Calculated properties

Task: estimate the HSE06 result for anglesite (PbSO4).
Answer: optical permittivity ε_opt 3.26

Experimentally, KMgF3 (Pm-3m) has an electronic permittivity of 2.04 (cubic perovskite).
Task: estimate the PBE+D3 result for cubic perovskite KMgF3.
Answer: optical permittivity ε_opt 2.08

Experiment gives GaS (P63/mmc) an electronic permittivity of 5.3 (hexagonal, along c).
Q: What does HSE06 give for 2H-GaS (based on the r²SCAN-rVV10 crystal structure) (remark: on the structure from r²SCAN+rVV10)?
A: The optical permittivity ε_opt is 5.70.

Experiment gives CdSiAs2 (I-42d) an electronic permittivity of 11.6 (in the basal plane).
Task: estimate the revPBE result for chalcopyrite CdSiAs2.
Answer: optical permittivity ε_opt 14.3

Q: What does HSE06 give for green phase BaTm2CuO5?
A: The optical permittivity ε_opt is 4.17.

Q: What does HSE06+D3 give for columbite-type CaNb2O6?
A: The optical permittivity ε_opt is 4.13.

Task: estimate the revPBE+D3 result for CaGa2O4 (space group #33).
Answer: optical permittivity ε_opt 3.53

Q: What does revPBE give for BaSm2ZnO5 (space group Pnma)?
A: The optical permittivity ε_opt is 4.62.

In experiments on C (Fd-3m), the electronic permittivity is 5.7.
Q: What does PBEsol give for C (space group Fd-3m) (on the r2SCAN structure) (remark: on the structure from r²SCAN)?
A: The optical permittivity ε_opt is 5.88.

Q: What does PBE give for thenardite (Na2SO4)?
A: The optical permittivity ε_opt is 2.24.

Task: estimate the PBE+D3 result for BaHo2CuO5 (space group #62).
Answer: optical permittivity ε_opt 6.52

Task: estimate the B3LYP result for BaMgF4 (space group #36).
Answer: optical permittivity ε_opt 2.13

Experimentally, KCl (Fm-3m) has an electronic permittivity of 2.13 (NaCl type).
Task: estimate the LDA result for sylvite (KCl).
Answer: optical permittivity ε_opt 2.51

Experimentally, CdP2 (tetragonal) has an electronic permittivity of 7.7 (single crystal, along c, 300 K, infrared reflectivity oscillator fit).
Q: What does PBEsol give for beta-CdP2 (space group P43212)?
A: The optical permittivity ε_opt is 10.2.

Q: What does r²SCAN give for malayaite (CaSnSiO5) (based on the r²SCAN-rVV10 crystal structure)?
A: The optical permittivity ε_opt is 3.22.

Measurements on ZnGeP2 (I-42d) find an electronic permittivity of 10.07 (chalcopyrite).
Task: estimate the PBEsol result for chalcopyrite ZnGeP2 (space group I-42d).
Answer: optical permittivity ε_opt 12.3